DFT results

| Formula | Symmetry | Case | Method | Remark | Result | expt. |
|---|---|---|---|---|---|---|
| MgHg₃Se₂Te₂ | Pmm2 | copper dopant on a mercury site (CuHg) (next to 2 Se and 2 Te), substituted fraction x = 1/12 | r2SCAN+D4+SOC | doubtful: it includes the strain energy of another functional's geometry | substitutional energy 0.47 eV | - |
| Cd4ZnTe5 | Cm | (010) surface, 6.8 Å film | rev-vdW-DF2 | - | calculated band gap Eg 1.48 eV | bulk Cd4ZnTe5 (alloy, F-43m): band gap 1.57 eV (300 K, optical transmission cut-on) |
| Cu3Au-type PtCu₃(111) | - | 6.4 Å thick layer | PBEsol | doubtful | density of states N(E) averaged over approximately EF ± 0.2 eV 0.412 states/eV per atom | - |
| VPd₇(100) | I4/mmm | 5.8 Å thick layer | r2SCAN | - | work function 4.83 eV | - |
| LiCaUF₈ | I-4 | neutral fluorine vacancy defect (VF) (3-fold site), supercell size: 33 atoms, reference: pure elements | PBEsol | - | formation enthalpy 3.27 eV | - |
| rock-salt InP | Fm-3m | Au substituting for In, 1 in 27 | LDA (VWN) | doubtful | density of states N(E) averaged over approximately EF ± 0.4 eV 0.444 states/eV per atom | - |
| WZ AlAs | - | antimony dopant on an arsenic site (SbAs), substituted fraction x = 1/24 | HSE06@PBE | - | calculated widest DOS gap near the Fermi level EF 2.323 eV; calculated energy gap between occupied and unoccupied states 2.323 eV | undoped AlAs (zincblende, F-43m): band gap 2.15 eV (300 K, indirect) |
| HfZrN2 | P-6m2 | (11-20) surface, 7.9 Å film | MACE-MPA-0 (machine-learned potential) | - | surface energy 2.18 J/m^2 | - |
| LuHCl | R-3m | atomically thin sheet, 1L | PET-MAD-S 1.6 (machine-learned potential) | doubtful: it includes the strain energy of another functional's geometry | ΔHf -1.48 eV/atom | - |
| TiSi2O6 | Cc | - | r2SCAN | doubtful | hole conductivity effective mass (directional harmonic mean) 2.901 m_0 | - |
| Hf4ZrS4Se6 | Cm | sheet, 2 layers | mTASK | - | IP 6.18 eV | - |
| WNi₆Ga | P4/mmm | neutral gallium vacancy defect (VGa), supercell size: 32 atoms | HSE06 | - | density of states N(E) averaged over approximately EF ± 0.4 eV 0.400 states/eV per atom | - |
| NbS₂ | - | selenium dopant on a sulfur site (SeS) in a sheet, substituted fraction x = 1/24 | r2SCAN | - | density of states N(E) averaged over approximately EF ± 0.4 eV 0.276 states/eV per atom | - |
| TiRhCo₂ | P4/mmm | iron dopant on a rhodium site (FeRh), substituted fraction x = 1/8 | r2SCAN | doubtful: the cells may be in different spin or electronic states, so their differences needn't come from the stated change | density of states N(E) averaged over approximately EF ± 0.4 eV 0.657 states/eV per atom; total spin moment ms of the cell 23.37 μB | - |
| Ga2AlN2P | Imm2 | (100) surface, 10.2 Å film | PBEsol | - | E_vac − E_CBM 3.85 eV | - |
| La₅Lu₃Si₈O₂₈ | P1 | - | r2SCAN | - | average bond length from La to its 7 closest atoms 2.477 Å | - |
| ScNi₅Al₄ | P4/mmm | copper dopant on a nickel site (CuNi) (14-fold site), substituted fraction x = 1/20 | PBEsol | - | substitutional energy 0.83 eV | - |
| B2 VRu | Pm-3m | Mo substituting for Ru, 1 in 16 | HSE06 | - | substitutional energy -1.24 eV | - |
| Zr₄NiGa(100) | I422 | 6.7 Å thick layer | PBEsol | - | density of states N(E) averaged over approximately EF ± 0.2 eV 0.974 states/eV per atom | - |
| Ir₅Co(10-10) | P-62m | 12.1 Å thick layer | r2SCAN | not the ground state; doubtful | work function 4.96 eV | - |
| Ba₂PtPd(010) | P2₁/m | 9.2 Å thick layer | PBEsol | - | work function 2.82 eV | - |
| K₂H₂AlOF₅ | Cmcm | tin dopant on an aluminum site (SnAl), substituted fraction x = 1/4 | PBEsol | - | total spin moment ms of the cell 1 μB | - |
| Pt2Pd8Sn | P-1 | neutral Pt vacancy, 33-atom cell, from the pure elements | PBEsol | - | formation enthalpy 1.61 eV | - |
| Fe₂ZnGa | P4/mmm | - | PBEsol | - | density of states N(E) averaged over approximately EF ± 0.4 eV 0.778 states/eV per atom; spin polarisation of the electronic states near the Fermi level -59.86 %; largest on-site spin moment 2.136 μB | - |
| LiCo6Ge6 | P6/mmm | (10-11) surface, 3.7 Å film | SOGGA | doubtful: it includes the strain energy of another functional's geometry | surface energy 1.87 J/m^2 | - |
| La2Co2PbGe3Si2 | C2 | - | PBEsol | - | density of states N(E) averaged over approximately EF ± 0.4 eV 0.391 states/eV per atom; G_VRH 57.64 GPa; Young's modulus (Voigt–Reuss–Hill average) 145.5 GPa; highest zone-center phonon frequency of the computed cell 377.3 1/cm; energy relative to the composition-weighted average of LaCoGe₂Si and LaCoPb₂Si in their I4mm forms 30.27 meV atom⁻¹; Hill-averaged Poisson ratio 0.262 | - |
| Mg₂Ni₃Si Laves phase | - | neutral nickel-on-silicon antisite (NiSi), supercell size: 24 atoms | HSE06 | - | density of states N(E) averaged over approximately EF ± 0.4 eV 0.371 states/eV per atom | - |
| CaNiIn4 | Cmcm | - | PBEsol | - | ΔHf -0.34 eV/atom | - |
| YbVO₄(110) | I4₁/amd | 4.9 Å thick layer | PBEsol | - | IP 7.20 eV | - |
| Pt₈Sn | I4/mmm | - | r2SCAN-L | - | density of states N(E) averaged over approximately EF ± 0.2 eV 0.991 states/eV per atom | - |
| PdCu₄Ni₂ | P-1 | - | LDA | - | density of states N(E) averaged over approximately EF ± 0.4 eV 0.924 states/eV per atom | - |
| TaNb₂Se₆H₃ | Cm | - | HSE06+D3 | - | density ρ 7.004 g/cm^3; average nearest-neighbor distance ⟨dNN⟩ 2.286 Å; unit-cell parameter a 5.874 Å; cell parameter along the b axis 10.17 Å; cell length c 6.975 Å; interaxial angle β in the conventional cell 106.3 ° | - |